GGA-PBEsol gives a neutral vacancy on the As sublattice (site 1 of 3) in ordered InP₀.₄As₀.₆ in Cm, No. 8 (30-site supercell, all Δμ = 0 relative to the elemental phases) (remark: doubtful) a formation energy of 2.18 eV.
PET-OMat-S (machine-learned potential) predicts that a neutral Ag vacancy in Ag2O3 in Fdd2 (30-atom cell, Ag-rich) has a formation energy of 3.57 eV.
HSE06@PBE gives a (100) slab of zirconium oxide (ZrO₂) in P4₂/nmc, No. 137 (slab thickness = 9.0 Å) a computed band gap of 4.90 eV. In the lab, bulk ZrO2 (tetragonal, P42/nmc) shows a band gap of 5.8 eV.
vdW-DF predicts that a (110) slab of cadmium telluride (CdTe) (slab thickness = 6.9 Å) has an ionization energy of 5.20 eV. In the lab, it shows an ionisation energy of 5.8 eV ((110) face).
PET-OMAD-S (machine-learned potential) predicts that Pt in Fm-3m has a longitudinal speed of sound in a polycrystal of 3.828 km/s, a transverse speed of sound in a polycrystal of 1.355 km/s and an elastic Debye temperature of 185.9 K. Experiment gives it a longitudinal speed of sound of 3.96 km/s (polycrystal, 293 K), a transverse speed of sound of 1730 m/s (293 K) and a Debye temperature of 240 K (low-temperature value).
GGA-PBEsol gives a (112̄0) slab of PbSbAsO₆ in P312, No. 149 (slab thickness = 7.7 Å) a mean distance to the nearest neighbour of 1.900 Å, a distance between the film's outermost nuclei of 7.561 Å and a shortest distance between two atoms of 1.705 Å.
GGA-PBEsol predicts that a (100) slab of platinum fluoride (PtF₄) in Fdd2, No. 43 (slab thickness = 13.9 Å) has a surface energy of 0.70 J/m2.
GGA-PBEsol predicts that a (110) slab of Fe-Rh compound FeRh (approximately 10 Å thick) has a work function of 4.91 eV.